First-principles data

According to r2SCAN+rVV10, BiOS [Cmce] has a formation energy of -0.9 eV atom⁻¹.
According to DFT-r2SCAN, LaAu3Zn5 [P4/nmm] has a formation energy of -0.4 eV atom⁻¹.
At the r2SCAN+U+rVV10 level, coulsonite (FeV2O4) shows a formation energy of -2.2 eV atom⁻¹.
According to DFT-r2SCAN, FePd2Au [I4/mmm] has a formation energy of -0.1 eV atom⁻¹.
At the DFT-r2SCAN level, Cr3ZnB [Cmcm] shows a formation energy of -0.1 eV atom⁻¹.
Experimentally, Cr3Ga (Pm-3n) has a formation enthalpy of -47.1 kJ/mol (give or take 0.019, by high-temperature direct synthesis calorimetry). At the DFT-r2SCAN level, Cr3Ga [P4/mmm] shows a formation energy of 0.0 eV atom⁻¹.
According to DFT-r2SCAN, Ge2MoN4 [P63/mmc] has a formation energy of -0.3 eV atom⁻¹.
According to DFT-r2SCAN, Ba3MgO4 [P4/nmm] has a formation energy of -2.8 eV atom⁻¹.
At the DFT-r2SCAN level, In3Mo8O8 [P63/m] shows a formation energy of -1.3 eV atom⁻¹.
At the DFT-r2SCAN level, double perovskite strontium aluminum tantalate shows a formation energy of -3.4 eV atom⁻¹.
At the r2SCAN+rVV10 level, ZnRh2SnO6 [Cm] shows a formation energy of -1.4 eV atom⁻¹.
Measurements on Ga2O3 (β, monoclinic, C2/m) find a formation enthalpy of -1089.1 kJ/mol. According to DFT-r2SCAN, gallium sesquioxide [I23] (spin-paired calculation) has a formation energy of -1.9 eV atom⁻¹.
According to DFT-r2SCAN, NiPd5Hg4 [P4/m] has a formation energy of -0.1 eV atom⁻¹.
At the r2SCAN+rVV10 level, MgCoTe3 [P4/mmm] shows a formation energy of -0.2 eV atom⁻¹.
At the DFT-r2SCAN level, LaMo3N5 [Cmcm] shows a formation energy of -0.7 eV atom⁻¹.
At the DFT-r2SCAN level, FeAl2Ge [Cmc2_1] shows a formation energy of -0.1 eV atom⁻¹.
At the DFT-r2SCAN level, Tm3ScS6 [C2/m] shows a formation energy of -2.3 eV atom⁻¹.
According to DFT-r2SCAN, La4Mn3AlSi4B12 [C222] has a formation energy of -0.6 eV atom⁻¹.
According to DFT-r2SCAN, GeRu2O5 [Cmc21] has a formation energy of -1.3 eV atom⁻¹.
According to DFT-r2SCAN, ordered ScSb0.5As0.5 [P6_3/mmc] has a formation energy of -1.3 eV atom⁻¹.
According to r2SCAN+rVV10, Ag2Be2SnS5 [P1] has a formation energy of -0.6 eV atom⁻¹.
According to DFT-r2SCAN, SrCrSnAs2 [I4mm] has a formation energy of -0.5 eV atom⁻¹.
At the DFT-r2SCAN level, BaZrNbSe5 [C2/m] shows a formation energy of -1.5 eV atom⁻¹.
As measured, Mg2SiO4 (Pnma) has a formation enthalpy of -3.2189 eV/atom (298 K). At the DFT-r2SCAN level, dimagnesium silicate [I-42d] shows a formation energy of -3.0 eV atom⁻¹.